Within r2SCAN+D3(BJ), BiSbSeTe2 in P1 (+2.25% shear strain between [100] and [001]) is found to have a theoretical minimum direct energy gap of 0.407 eV.
ZrIn in Pm-3m was studied in PBE, where its electronic density of states near the Fermi level (within about 0.2 eV) equals 1.276 states/eV per atom and its average band velocity magnitude at E_F equals 3.196 10⁵ m/s.
SnPb2S3 in I4/mmm (-0.75% strain applied along the [001] axis) was studied in LDA, where its ΔE vs. the undeformed cell equals 0.672 meV/atom and its uniaxial stress (+ tensile, − compressive) equals -1.237 GPa.
Experimentally, HfS2 (P-3m1) has a band gap of 2.06 eV (an indirect gap, at 20 K, by optical transmittance and thermoreflectance, on a single crystal). Within GW (G₀W₀@PBE), 1T-hafnium disulphide in P-3m1 is found to have a theoretical bandgap energy of 1.71 eV.
HfZrAlN3 in P3m1 (lattice parameters set to HfZrCrN3 values) was studied in BLYP, where its electronic density of states near the Fermi level (within about 0.4 eV) equals 0.193 states/eV per atom.
Cs2InPBr6 in P4/mmm was studied in r²SCAN, where its D_calc equals 4.358 g/cc, its mean nearest-neighbour distance equals 2.935 Å, its lattice parameter a equals 5.546 Å, its c equals 11.04 Å and its mean bond length between the In site and its 4 nearest neighbours equals 2.773 Å.
CdPbSeTe in P3m1 was studied in PET-OMAD-S (machine-learned potential) (remark: without LO-TO splitting), where its top zone-centre optical mode equals 166 cm-1.
Within RPBE, B1 thallous chloride (remark: doubtful: it includes the strain energy of another functional's geometry) is found to have a relative energy E_rel vs. the CsCl-type polymorph of -92.51 meV/atom.
Measurements on Mn3Ge (P63/mmc) find a = 5.347 Å (D0_19, composition Mn3.4Ge). Mn3Ge in P63/mmc was studied in PBE, where its D_calc equals 8.186 g/cc, its mean nearest-neighbour distance equals 2.515 Å, its lattice parameter a equals 5.163 Å, its c equals 4.174 Å and its mean bond length between the Ge site and its 12 nearest neighbours equals 2.588 Å.
SnPbS4 in P3m1 was studied in r2SCAN+D3(BJ) (remark: doubtful), where its orientationally averaged effective hole mass (harmonic average) equals 1.724 m_e.
MgZnO2 in Cm (Cm order with 56% unlike pairs) was studied in RPBE, where its V/N equals 12.8 Å3/atom.
In the lab, ScN (Fm-3m) shows a highest zone-centre phonon of 340.7 cm⁻¹ (film, spectroscopic ellipsometry). Within PW91, rock-salt scandium mononitride (lattice parameters set to HfN values) (remark: without LO-TO splitting) is found to have a top zone-centre optical mode of 267 cm-1.
GeSi2 in C2/m (+1.5% biaxial strain in the (001) plane) was studied in PBEsol, where its min. optical phonon freq. at Γ (imag. as negative) equals 99.35 cm-1.
Within PBEsol, spinel ZnSc2O4 (+1% isotropic strain within the (001) plane) is found to have a V/N of 11.8 Å3/atom.
Within LDA, SnSeTe in R3m is found to have an E_form of -0.10 eV atom⁻¹.
Within PET-OMAD-S (machine-learned potential), ordered In0.5Ga0.5N in P3m1 is found to have a bulk modulus B_0 of 150 GPa.